Simulation summary

| Formula | Space group | Theory | Result | experiment |
|---|---|---|---|---|
| cubic potassium hexahydridoplatinate | Fm-3m, no. 225 | G0W0 from r2SCAN (with r2SCAN's spin-orbit coupling added) | computed spin-orbit-corrected G0W0 minimum direct gap 6.63 eV; computed difference between the direct and fundamental band gaps (G0W0+SOC) 0.17 eV | - |
| hexagonal Nd3 Sb5 Zr1 | P6_3/mcm, no. 193 | DFT (r2SCAN) | formation energy from the elements -1.12 eV/atom | - |
| A15 Mo3Al | Pm-3n, no. 223 | DFT (r2SCAN) | mean atomic volume 15.2 A^3/atom | - |
| cubic Cd1 Lu1 Pd2 | Fm-3m, no. 225 | DFT (r2SCAN) | spectrally averaged (700–1350 nm) volume-normalised absorption of a small nanosphere in water 2.6 μm² per μm³; spectrally averaged (400–700 nm) volume-normalised absorption of a small nanosphere in water 36.7 μm² per μm³ | - |
| Mg2HgGa | Fm-3m | DFT (r2SCAN) | flat-surface solar absorptance 11 %; Q_LSP (−ε′/ε″) at 250 nm 3.09; R at 250 nm 81 %; visible light transmittance of a film 10 nm thick 42 % | - |
| orthorhombic Al1 Ge1 Lu1 O5 | Pbam, no. 55 | DFT (r2SCAN) | highest hole effective mass in any crystal direction 5.45 mₑ; energy separation between the highest and second-highest valence bands at the VBM k-point 0.10 eV; minimum energy separation to the next conduction band for states near the CBM 1.02 eV | - |
| rock-salt magnesium selenide | Fm-3m, no. 225 | DFT-PBEsol | mean atomic volume 20.2 A^3/atom | - |
| tetragonal magnesium indium telluride | I-42m, no. 121 | an optimally tuned hybrid (PBE-based) | tuned short-range exact-exchange mixing parameter 33.2 %; spread of the Wannier function used for tuning 3.05 Å² | - |
| hexagonal Cl5 Rb1 | P6_3/mmc, no. 194 | HISS | computed electronic band gap at the HISS level 3.44 eV; computed HISS minimum direct gap minus fundamental gap 0.03 eV | - |
| orthorhombic Ba1 Cu1 Sb1 Te3 | Pmn2_1, no. 31 | DFT (r2SCAN) | mean atomic volume 34.6 A^3/atom | - |
| orthorhombic Cu1 Li1 Pd1 | Cmmm, no. 65 | DFT (r2SCAN) | crystal density 7.68 g/cm^3; E_hull (compound itself excluded from the hull) 27 meV atom⁻¹; crystal binding energy relative to isolated atoms 3.44 eV/atom; density of states at the Fermi level 0.23 per eV per atom | - |
| tetragonal Mg1 Sb2 Sr1 | P4/nmm, no. 129 | DFT (r2SCAN) | formation energy from the elements -0.86 eV/atom | - |
| Zn2B2O5 | P-1 | DFT (r2SCAN) | m*_DOS,e 0.44 mₑ; electron effective mass in the lightest direction 0.39 mₑ; maximum directional electron effective mass 0.49 mₑ; interband spacing to the next-higher band at the electron band edge 2.31 eV; DOS effective mass m_d* for holes 15.47 mₑ; hole effective mass in the lightest direction 4.88 mₑ | - |
| orthorhombic Pb1 Se4 Ta2 | Imm2, no. 44 | r2SCAN with spin-orbit coupling | r2SCAN mean spin splitting at E_F 134 meV | - |
| tetragonal La1 Ni2 P2 | I4/mmm, no. 139 | r2SCAN, quasi-harmonic to first order | direction-averaged linear expansion coefficient α_L(300 K) computed with the r2SCAN functional 7.8 ppm/°C; average linear thermal expansion coefficient from 300 to 1000 K calculated with r2SCAN 8.6 ppm/°C; r2SCAN Grüneisen parameter γ at 300 K 0.99; r2SCAN thermal pressure coefficient at 300 K 2.37 MPa/K | - |
| monoclinic H1 I1 In2 Se3 | Cm, no. 8 | r2SCAN+rVV10 | crystal density 5.28 g/cm^3; E_hull (compound itself excluded from the hull) 75 meV atom⁻¹; crystal binding energy relative to isolated atoms 2.91 eV/atom | - |
| orthorhombic Ce1 Cs1 Cu1 S3 | Cmcm, no. 63 | DFT (r2SCAN) | formation energy from the elements -1.63 eV/atom | - |
| hexagonal cadmium(II) oxide | P6_3/mmc, no. 194 | hybrid DFT (HSE06) | formation energy from the elements -1.03 eV/atom | CdO (fcc, Fm-3m): formation enthalpy -258.2 kJ/mol (298 K) |
| Zn2PoO3Cl2 | P21/m | r2SCAN+rVV10 | mean atomic volume 17.0 A^3/atom | - |
| TaBe3B | Pm-3m | DFT (r2SCAN) | mean atomic volume 9.8 A^3/atom | - |
| tetragonal Al2 As4 Mg1 Si1 | I-4, no. 82 | r2SCAN+rVV10 | crystal density 3.67 g/cm^3; E_hull (compound itself excluded from the hull) 35 meV atom⁻¹; crystal binding energy relative to isolated atoms 3.77 eV/atom | - |
| berlinite (aluminum orthophosphate) | P3_121, no. 152 | DFT (r2SCAN) | mean atomic volume 12.9 A^3/atom | volume 12.86 Å³/atom (diffraction) |
| monoclinic As2 Au2 K3 Na1 | P2_1/m, no. 11 | r2SCAN+rVV10 | magnetic moment per atom 0.00 μ_B/atom | - |
| rhombohedral Mg5 Sb2 Sn1 | R-3m, no. 166 | r2SCAN+rVV10, averaged at 300 K | direction-averaged hole mass 0.55 mₑ | - |